{"formula": "CuH2SiSr2", "sg": "R3m", "xc": "DFT-r2SCAN", "formation energy from the elements [eV atom⁻¹]": -0.47}
{"formula": "SbTaTc2", "sg": "Fm-3m", "xc": "DFT-r2SCAN", "atomic volume [Å^3/atom]": 16.1}
{"formula": "CaCsLaTe3", "sg": "Cmcm", "xc": "DFT-r2SCAN", "total magnetic moment per atom [μB per atom]": 0.00}
{"formula": "FPSrZn", "sg": "P4/nmm", "experimental value": "volume 18.31 Å³/atom (diffraction)", "xc": "DFT-r2SCAN", "atomic volume [Å^3/atom]": 18.1}
{"formula": "Ga2RhTc", "sg": "Fm-3m", "xc": "DFT-PBEsol", "phonon-limited resistivity along the most conductive direction at 300 K [μΩ cm]": 22.47, "resistivity anisotropy ρ_max/ρ_min": 1.00, "ρph(77 K) from Ziman's resistivity formula [μΩ cm]": 4.30, "phonon-limited (1/ρ)(dρ/dT) at T = 300 K [% per K]": 0.35, "Drude relaxation time at 300 K [fs]": 5.7, "unscreened plasma energy ħω_p calculated with the PBEsol functional [eV]": 6.20}
{"formula": "BePd2", "sg": "I4/mmm", "xc": "DFT-r2SCAN", "atomic volume [Å^3/atom]": 12.4}
{"formula": "CsYO2", "sg": "R-3m", "xc": "DFT-r2SCAN", "formation energy from the elements [eV atom⁻¹]": -2.89}
{"formula": "H-phase AlCTi2", "xc": "PBEsol, at 300 K with vibrations", "PBEsol volume at 300 K including vibrational effects [Å^3/atom]": 13.75}